DFT results

We ran PBEsol on Si4Sn3Ge (P1) and found that its cell volume per atom is 25.1 Å³ per atom.
When HfSn3O8 (P2/m) is calculated with r2SCAN+D3(BJ), the cell volume per atom is 12.1 Å³ per atom.
When AgRhTe4 (P2/m) is calculated with SevenNet-0 (machine-learned potential), the cell volume per atom is 27.1 Å³ per atom.
We ran MACE-MPA-0 (machine-learned potential) on Re3FeTiSc (R3m) and found that its cell volume per atom is 16.2 Å³ per atom.
When CdZnSi2P4 (I-4) is calculated with SCAN+rVV10, the cell volume per atom is 19.8 Å³ per atom.
Measurements on AgAsO3 (Pca21) find a volume of 13.57 Å³/atom (diffraction). When AgAsO3 (R-3) is calculated with r²SCAN, the cell volume per atom is 11.9 Å³ per atom.
We ran r²SCAN on Ti3HfN2 (Amm2) and found that its cell volume per atom is 13.1 Å³ per atom.
When AgAlS2 (P3m1) is measured, the volume is 18.14 Å³/atom (diffraction). When AgAlS2 (P3m1) is calculated with PBEsol, the cell volume per atom is 17.9 Å³ per atom.
Experimentally, LiAlSi (F-43m) has a volume of 17.38 Å³/atom (diffraction). We ran r²SCAN on LiAlSi (F-43m) and found that its cell volume per atom is 17.2 Å³ per atom.
When Ca3AlN (Pm-3m) is calculated with SevenNet-l3i5 (machine-learned potential), the cell volume per atom is 23.6 Å³ per atom.
We ran r²SCAN on Rb3OBr (Pm-3m) and found that its cell volume per atom is 33.1 Å³ per atom.
When AgYSSe (P21) is calculated with r²SCAN, the cell volume per atom is 23.2 Å³ per atom.